According to LDA (VWN), ScGaO3 (#148) (remark: doubtful: it includes the strain energy of another functional's geometry) has an energy relative to the composition-weighted average of Sc2O3 and Ga2O3 in their R-3 forms of 30.27 meV/atom. At the r²SCAN level, the (10-10) facet of lutetium monosulfide (#194) (slab thickness = 12.5 Å) shows a surface energy γ of 0.97 J m⁻². At the GGA-PBE level, the (10-11) facet of ilmenite-type magnesium metasilicate (slab thickness = 7.8 Å) (remark: doubtful: it includes the strain energy of another functional's geometry) shows a surface energy γ of 1.58 J m⁻². According to GGA-PBE, B incorporated on the C sublattice in Zr2CN (#166) (25% B-doped) has a density of states within about 0.4 eV of the Fermi energy of 0.249 states/eV per atom. According to GGA-PBEsol, the (110) facet of AuPt (#123) (slab thickness = 7.9 Å) has a mean NN distance of 2.771 Å, a geometric slab thickness excluding atomic radii of 6.104 Å and a minimum atomic pair distance r_min of 2.733 Å. According to LDA, Cu incorporated on the Ge sublattice (site 1 of 2) in ordered GeS0.5Se0.5 (#160) (12.5% Cu-doped) has an a-axis length of 3.730 Å, a lattice constant c of 19.61 Å, an average distance from the impurity site to the 6 nearest atoms of 2.746 Å and a volume change per atom of -2.052 %. According to GGA-PBE, MnFeCo2 (#71) has a Fermi-surface average of vF of 3.034 10⁵ m/s, a spin polarization near EF of -8.57 % and a largest local magnetic moment (spin contribution) of 2.710 Bohr magnetons. At the rSCAN level, a neutral Sb vacancy (5-fold site) in Sb2AsS2 (#12) (cell size N_atoms = 30) shows a density of states within about 0.4 eV of the Fermi energy of 0.321 states/eV per atom. At the GGA-PBE level, the (010) surface of CoAgSn2 (Pmn21) (20.7 Å film) shows a mean NN distance of 2.657 Å, a geometric slab thickness excluding atomic radii of 20.33 Å and a minimum atomic pair distance r_min of 2.575 Å. According to GGA-PBEsol, Bi incorporated on the S sublattice in rock-salt cadmium sulfide (#225) (sublattice concentration 1/16) (remark: doubtful: the moment doesn't fit the electron count, so bands are partly filled on this k-mesh) has a theoretical gap between the highest occupied and lowest unoccupied levels of 0.000 eV. According to GGA-PBEsol, NiPt (#187) has a density of states within about 0.2 eV of the Fermi energy of 1.694 states/eV per atom, a spin polarization near EF of -74.56 % and a largest local magnetic moment (spin contribution) of 0.801 Bohr magnetons. As measured, Ni0.5Pt0.5 (alloy, Fm-3m) has an ordered moment of 0.28 μB (for Ni, magnetic diffuse neutron scattering). According to GGA-PBE, GaAlPSb (#160) has a density of states within about 0.4 eV of the Fermi energy of 0.084 states/eV per atom. At the GGA-PBEsol level, the (010) facet of CaZnF4 (#65) (slab thickness = 14.1 Å) shows a VBM depth below vacuum of 7.87 eV. According to LDA, a (311) film of Sr (about 8 Å thick, with Cs for the outermost Sr) has a vacuum work function of 2.19 eV. According to GGA-PBE, the (010) facet of ordered Sn0.5Si0.5O2 (#65) (slab thickness = 16.3 Å) has a mean NN distance of 1.860 Å, a geometric slab thickness excluding atomic radii of 15.42 Å and a minimum atomic pair distance r_min of 1.758 Å. According to GGA-PBEsol, a neutral Ge vacancy (site 2 of 7) in SnGe7Si4 (#156) (cell size N_atoms = 36) has a theoretical gap between the highest occupied and lowest unoccupied levels of 0.000 eV. At the r2SCAN+D3(BJ) level, Li9Bi2Sb (#71) shows a formation energy from the elements of -0.69 eV/atom. According to GGA-PBE, Ga substituting for Si (site 4 of 4) in SnSi4C3Ge2 (P3m1) (8.33% Ga) has a density of states within about 0.4 eV of the Fermi energy of 0.096 states/eV per atom. According to GGA-PBE, the (11-20) facet of InAl2P2As (#156) (slab thickness = 4.0 Å) (remark: doubtful: it includes the strain energy of another functional's geometry) has a surface energy γ of 0.53 J m⁻². According to HSE06@PBE, a sheet of SnO (Pmn21) (2 layers) has a VBM depth below vacuum of 5.78 eV. In experiments on SnO (P4/nmm), the ionisation energy is 4.65 eV (film, p-type, measured in air, photoelectron spectroscopy in air). According to r²SCAN, a neutral Na vacancy in NaSnP (#186) (cell size N_atoms = 24) has a theoretical widest gap in the density of states around EF of 0.908 eV and a theoretical gap between the highest occupied and lowest unoccupied levels of 0.000 eV. When undoped NaSnP (P63mc) is measured, the band gap is 0.95 eV (powder, diffuse reflectance). According to MEAM (force field), the (001) facet of cobalt (#225) (slab thickness = 3.5 Å) has a surface energy γ of 1.91 J m⁻². When Co (Fm-3m) is measured, the mean surface energy is 2.282 J/m² (high temperature, near melting point). According to GGA-PBEsol, the (001) facet of HfTa2Si6 (#21) (slab thickness = 19.9 Å) has a density of states within about 0.2 eV of the Fermi energy of 0.420 states/eV per atom. At the HSE06@PBE level, a 2D form of W2MoS6 (#8) (2 ML) (remark: doubtful) shows a CBM depth below vacuum of 3.58 eV.